Computed values

When FeS (R3m, #160) is calculated with r2SCAN+rVV10, the max. atomic moment is 3.27 Bohr magnetons, the μ0M is 0.00 T, the absolute value of the spin polarization at EF is 0.0 % and the magnetic energy difference ΔE = E_other − EFM (lowest-energy other order) is -153 meV per magnetic atom. As measured, FeS (hexagonal) has an ordered moment of 4 μB (for Fe, neutron diffraction). We ran r²SCAN on Fe3Cu3Sr2O8 (P-3, #147) (remark: the magnetic order is undecided) and found that its max. atomic moment is 3.77 Bohr magnetons, its μ0M is 0.22 T and its magnetic energy difference ΔE = E_other − EFM (lowest-energy other order) is -328 meV per magnetic atom. We ran r2SCAN+U on OsAlMn2O6 (P2_1/c, #14) and found that its max. atomic moment is 4.14 Bohr magnetons, its μ0M is 0.82 T and its magnetic energy difference ΔE = E_other − EFM (lowest-energy other order) is -115 meV per magnetic atom. We ran r²SCAN on MnCuNaTe2 (Fdd2, #43) and found that its max. atomic moment is 4.25 Bohr magnetons, its μ0M is 0.00 T and its magnetic energy difference ΔE = E_other − EFM (lowest-energy other order) is -76 meV per magnetic atom. We ran r2SCAN+U+rVV10 on AlMnI5 (C2/c, #15) and found that its max. atomic moment is 4.58 Bohr magnetons, its μ0M is 0.00 T and its magnetic energy difference ΔE = E_other − EFM (lowest-energy other order) is -9 meV per magnetic atom. When Fe4NaS4 (Cmmm, #65) is calculated with r2SCAN+rVV10, the max. atomic moment is 3.06 Bohr magnetons, the μ0M is 0.00 T and the magnetic energy difference ΔE = E_other − EFM (lowest-energy other order) is -160 meV per magnetic atom. We ran r²SCAN on NiFeYGeSi (Imm2, #44) and found that its max. atomic moment is 2.16 Bohr magnetons, its μ0M is 0.00 T, its absolute value of the spin polarization at EF is 0.0 % and its magnetic energy difference ΔE = E_other − EFM (lowest-energy other order) is -40 meV per magnetic atom. When Eu2As2O7 (C2/m, #12) is calculated with r²SCAN (remark: the magnetic order is undecided), the max. atomic moment is 6.64 Bohr magnetons, the μ0M is 0.92 T, the absolute value of the spin polarization at EF is 88 % and the magnetic energy difference ΔE = E_other − EFM (lowest-energy other order) is 1 meV per magnetic atom. We ran r²SCAN on Cr2CuTeSe2Cl (P4_1, #76) and found that its max. atomic moment is 3.03 Bohr magnetons and its magnetic energy difference ΔE = E_other − EFM (lowest-energy other order) is 12 meV per magnetic atom. We ran GGA-PBE on MnCaC (P4_2/mmc, #131) and found that its max. atomic moment is 2.55 Bohr magnetons, its μ0M is 0.00 T, its absolute value of the spin polarization at EF is 0.0 % and its magnetic energy difference ΔE = E_other − EFM (lowest-energy other order) is -85 meV per magnetic atom. When CuCaF4 (I4/mcm, #140) is calculated with GGA-PBE, the max. atomic moment is 0.71 Bohr magnetons, the μ0M is 0.00 T and the magnetic energy difference ΔE = E_other − EFM (lowest-energy other order) is -3 meV per magnetic atom. We ran r²SCAN on Na4Cu3MnO12 (Cm, #8) and found that its max. atomic moment is 0.56 Bohr magnetons, its μ0M is 0.08 T, its absolute value of the spin polarization at EF is 55 % and its magnetic energy difference ΔE = E_other − EFM (lowest-energy other order) is 1 meV per magnetic atom. We ran r²SCAN on OsTiLaO6 (P312, #149) and found that its max. atomic moment is 1.38 Bohr magnetons, its μ0M is 0.00 T and its magnetic energy difference ΔE = E_other − EFM (lowest-energy other order) is -7 meV per magnetic atom. When Cr3MgO6 (R3, #146) is calculated with r2SCAN+rVV10, the max. atomic moment is 2.24 Bohr magnetons, the μ0M is 0.00 T and the magnetic energy difference ΔE = E_other − EFM (lowest-energy other order) is -4.6 meV per magnetic atom. When Cs2KMoCl6 (Fm-3m) is calculated with r2SCAN+U+rVV10, the max. atomic moment is 2.14 Bohr magnetons, the μ0M is 0.00 T and the magnetic energy difference ΔE = E_other − EFM (lowest-energy other order) is -2 meV per magnetic atom. When Ni4FeP (Cmcm, #63) is calculated with r²SCAN, the max. atomic moment is 2.88 Bohr magnetons, the μ0M is 0.67 T, the absolute value of the spin polarization at EF is 44 % and the magnetic energy difference ΔE = E_other − EFM (lowest-energy other order) is 64 meV per magnetic atom. We ran r²SCAN on GdRh2Si (R-3m) (remark: the magnetic order is undecided) and found that its max. atomic moment is 7.11 Bohr magnetons, its μ0M is 1.25 T, its absolute value of the spin polarization at EF is 3 % and its magnetic energy difference ΔE = E_other − EFM (lowest-energy other order) is 2 meV per magnetic atom. We ran r²SCAN on Zn2RuGd (Fm-3m, #225) and found that its max. atomic moment is 7.11 Bohr magnetons, its μ0M is 1.36 T, its absolute value of the spin polarization at EF is 6 % and its magnetic energy difference ΔE = E_other − EFM (lowest-energy other order) is 10 meV per magnetic atom. We ran r2SCAN+U on Fe2O3 (Ia-3) and found that its max. atomic moment is 3.97 Bohr magnetons, its μ0M is 0.00 T and its magnetic energy difference ΔE = E_other − EFM (lowest-energy other order) is -126.1 meV per magnetic atom. As measured, Fe2O3 (Ia-3) has an ordered moment of 3.65 μB (for Fe, 10 K, neutron powder diffraction). As measured, Fe2O3 (γ) has a saturation magnetisation of 0.478 T (298 K). When Mn6Au2Sn (P4/nmm) is calculated with r²SCAN, the max. atomic moment is 4.02 Bohr magnetons, the μ0M is 0.00 T, the absolute value of the spin polarization at EF is 0.0 % and the magnetic energy difference ΔE = E_other − EFM (lowest-energy other order) is -271.9 meV per magnetic atom. We ran r²SCAN on Sn4FeMn (P4/m, #83) and found that its max. atomic moment is 3.58 Bohr magnetons, its μ0M is 0.00 T, its absolute value of the spin polarization at EF is 0.0 % and its magnetic energy difference ΔE = E_other − EFM (lowest-energy other order) is -53 meV per magnetic atom. When BeLaB (P-6m2, #187) is calculated with r²SCAN, the max. atomic moment is 0.16 Bohr magnetons, the μ0M is 0.03 T, the absolute value of the spin polarization at EF is 52 % and the magnetic energy difference ΔE = E_other − EFM (lowest-energy other order) is 27 meV per magnetic atom. We ran r2SCAN+U on Mn3Si3B2O12 (Ia-3d, #230) and found that its max. atomic moment is 4.27 Bohr magnetons, its μ0M is 0.00 T and its magnetic energy difference ΔE = E_other − EFM (lowest-energy other order) is -6 meV per magnetic atom. We ran r2SCAN+rVV10 on GdSb2O4Br (P21/c) and found that its max. atomic moment is 6.86 Bohr magnetons, its μ0M is 0.00 T and its magnetic energy difference ΔE = E_other − EFM (lowest-energy other order) is -1 meV per magnetic atom. We ran r2SCAN+U on MnCa2O3 (Pmmn, #59) and found that its max. atomic moment is 4.27 Bohr magnetons, its μ0M is 0.00 T and its magnetic energy difference ΔE = E_other − EFM (lowest-energy other order) is -17 meV per magnetic atom. We ran r2SCAN+U on Ni4LiO4F (P4/nmm, #129) and found that its max. atomic moment is 1.67 Bohr magnetons, its μ0M is 0.00 T and its magnetic energy difference ΔE = E_other − EFM (lowest-energy other order) is -103 meV per magnetic atom. We ran r²SCAN on RhPtO4 (P2/m, #10) (remark: the magnetic order is undecided) and found that its max. atomic moment is 0.38 Bohr magnetons, its μ0M is 0.18 T, its absolute value of the spin polarization at EF is 87 % and its magnetic energy difference ΔE = E_other − EFM (lowest-energy other order) is 1 meV per magnetic atom. When K4CrAgAs2 (Pmma) is calculated with r²SCAN, the max. atomic moment is 3.76 Bohr magnetons, the μ0M is 0.00 T and the magnetic energy difference ΔE = E_other − EFM (lowest-energy other order) is -119 meV per magnetic atom. We ran r²SCAN on URuSb (P-62m) and found that its max. atomic moment is 2.19 Bohr magnetons, its μ0M is 0.41 T, its absolute value of the spin polarization at EF is 70 % and its magnetic energy difference ΔE = E_other − EFM (lowest-energy other order) is 7 meV per magnetic atom. When V4Mn3GdO12 (Im-3, #204) is calculated with r2SCAN+U, the max. atomic moment is 6.90 Bohr magnetons and the μ0M is 0.73 T. When Ag7O10 (R-3m, #166) is calculated with r²SCAN, the max. atomic moment is 0.51 Bohr magnetons, the μ0M is 0.08 T, the absolute value of the spin polarization at EF is 31 % and the magnetic energy difference ΔE = E_other − EFM (lowest-energy other order) is 4 meV per magnetic atom. When NiCaSbH (Pnma, #62) is calculated with r²SCAN (remark: the magnetic order is undecided), the max. atomic moment is 0.12 Bohr magnetons, the μ0M is 0.03 T, the absolute value of the spin polarization at EF is 54 % and the magnetic energy difference ΔE = E_other − EFM (lowest-energy other order) is 3 meV per magnetic atom.